{"compound": "AgNiZr₄ (101) surface", "space_group": "P4/mcc", "system": "8.2 Å film", "method": "WC", "calculated band gap [eV]": 0.00}
{"compound": "PbBa₄At₄", "system": "(001) thin film, about 11 Å thick (on the ordered crystal's own axes)", "method": "HSE12", "calculated band gap [eV]": 0.92}
{"compound": "CuHfSc", "space_group": "P4/nmm", "method": "HSE12s", "calculated band gap [eV]": 0.00}
{"compound": "Cd4S3Se", "space_group": "Pmn21", "system": "(110) surface, 10.9 Å film", "method": "DFT-HSE06", "calculated band gap [eV]": 2.51}
{"compound": "InYSe₃", "space_group": "P2₁/m", "method": "DFT-HSE06", "calculated band gap [eV]": 2.28}
{"compound": "FeLa (112̄0) surface", "space_group": "R3̄m", "system": "3.9 Å film", "method": "HSEsol", "calculated band gap [eV]": 0.00}
{"compound": "HfSeH2", "space_group": "R-3m", "system": "sheet, 2 layers", "method": "rVV10", "calculated band gap [eV]": 0.84}
{"compound": "CdMgO₂ (010) surface", "space_group": "Pmmn", "system": "4.5 Å film", "method": "HSEsol", "calculated band gap [eV]": 2.65}
{"compound": "NiRuY₂ (110) surface", "space_group": "P4/mmm", "system": "11.9 Å film", "method": "DFT-r2SCAN", "calculated band gap [eV]": 0.00}
{"compound": "Ir5Rh4", "space_group": "I4/mmm", "system": "(100) surface, 12.1 Å film", "method": "optB88-vdW", "calculated band gap [eV]": 0.00}
{"compound": "Ti₂HfC (100) surface", "space_group": "Cmmm", "system": "4.6 Å film", "method": "DFT-PBEsol", "calculated band gap [eV]": 0.00}
{"compound": "Ag2CdGeSe3Te", "space_group": "Cm", "system": "(010) surface, 16.8 Å film", "method": "GAM", "calculated band gap [eV]": 0.75}
{"compound": "CoTi", "system": "(001) thin film, about 8 Å thick", "method": "vdW-DF-cx", "calculated band gap [eV]": 0.00}
{"compound": "Zn₆La₂Ge₃ (101̄0) surface", "space_group": "P6̄2m", "system": "19.7 Å film", "method": "DFT (LDA)", "calculated band gap [eV]": 0.00}
{"compound": "Al₄InN₅ (100) surface", "space_group": "I4̄", "system": "14.2 Å film", "method": "MGGAC", "calculated band gap [eV]": 1.55, "experiment": "Al0.8In0.2N (alloy, P63mc): band gap 4.44 eV (film, in the basal plane, 300 K, spectroscopic ellipsometry)"}
{"compound": "YAgAl", "space_group": "P-62m", "system": "(10-10) surface, 12.4 Å film", "method": "DFT-r2SCAN", "calculated band gap [eV]": 0.00}
{"compound": "CaIrGa4", "space_group": "Pmma", "method": "DFT-r2SCAN", "calculated band gap [eV]": 0.00}
{"compound": "MgMnGe", "space_group": "P4/nmm", "system": "(100) surface, 7.7 Å film", "method": "DFT (LDA)", "calculated band gap [eV]": 0.00}
{"compound": "InSbTe₂ (112̄0) surface", "space_group": "R3m", "system": "4.3 Å film", "method": "DFT-HSE06", "calculated band gap [eV]": 1.46}
{"compound": "BiSbS₂I₂", "space_group": "Pmn2₁", "method": "HSE06@PBE", "calculated band gap [eV]": 2.27}
{"compound": "BiSnAu₃Sb", "space_group": "Cmcm", "method": "HISS", "calculated band gap [eV]": 0.00}
{"compound": "MnCuBaSe₃", "space_group": "Cmcm", "method": "r²SCAN+rVV10", "calculated band gap [eV]": 0.00}
{"compound": "double perovskite TaAlCa₂O₆ (010) surface", "system": "8.1 Å film", "method": "DFT-PBEsol", "calculated band gap [eV]": 3.30}
{"compound": "GaIn₂P₂As", "space_group": "I4̄m2", "method": "HSEsol", "calculated band gap [eV]": 1.10}
{"compound": "MgCaGe₄O₁₀", "space_group": "Pmc2₁", "method": "DD-RSH-CAM", "calculated band gap [eV]": 6.27}
{"compound": "Mo₃Ti₄ (010) surface", "space_group": "Cm", "system": "7.9 Å film", "method": "DFT-PBEsol", "calculated band gap [eV]": 0.00}
{"compound": "TaNb4CN4", "space_group": "I4mm", "method": "r²SCAN+SOC", "calculated band gap [eV]": 0.00}
{"compound": "wolframite-type MoFeO₄ (001) surface", "system": "4.9 Å film", "method": "HISS", "calculated band gap [eV]": 3.55}
{"compound": "Sn₄GaAl₃Te₄", "space_group": "Pm", "method": "HSE06+D3(BJ)", "calculated band gap [eV]": 0.23}
{"compound": "CdZn2S3", "space_group": "P31m", "system": "(10-10) surface, 11.7 Å film", "method": "DFT-PBEsol", "calculated band gap [eV]": 2.06}
{"compound": "Mg4AsSe2I", "space_group": "I-4", "method": "DFT-HSE06", "calculated band gap [eV]": 2.69}
{"compound": "3R-AgScO₂ (112̄0) surface", "system": "4.8 Å film", "method": "optB88-vdW", "calculated band gap [eV]": 2.14, "experiment": "bulk AgScO2 (R-3m): optical gap 3.8 eV (powder, diffuse reflectance)"}